Ac2PtSi3 (No. 191); DFT (r2SCAN); density ρ: 8.56 g/cm^3; E_hull (compound itself excluded from the hull): -118 meV atom⁻¹; atomization energy per atom: 5.47 eV per atom; Fermi-level density of states: 0.52 per eV per atom
BaY2NiO5 (Immm); r2SCAN+U+rVV10; cell volume per atom: 14 Å³/atom; vs expt.: volume = 13.63 Å³/atom (diffraction)
Ti2Mn2CuAl (No. 12); DFT (r2SCAN); density ρ: 5.52 g/cm^3; atomization energy per atom: 4.12 eV per atom; Fermi-level density of states: 0.44 per eV per atom
Pb3P2S8 (No. 198); hybrid DFT (HSE06); calculated smallest direct gap: 3.03 eV; vs expt.: smallest direct gap = 2.6 eV (cubic)
CaBeO2 (P21/c); DFT (r2SCAN); magnetic moment per atom: 0.0 Bohr magnetons per atom
K2ReBr2Cl4 (No. 139), transition: Néel; PBE linear response; paramagnetic Curie temperature θ_p from linear-response theory: -157 K; linear-response magnon bandwidth W: 20 meV; magnon velocity from linear response: 15.1 km/s
HgAu3AsO4 (No. 1); HSE06+D3; calculated smallest direct gap: 1.19 eV; density ρ: 11.10 g/cm^3; E_hull (compound itself excluded from the hull): 240 meV atom⁻¹
Bi2Th3O8I2 (No. 107); hybrid DFT (HSE06); calculated band-gap energy: 2.5 eV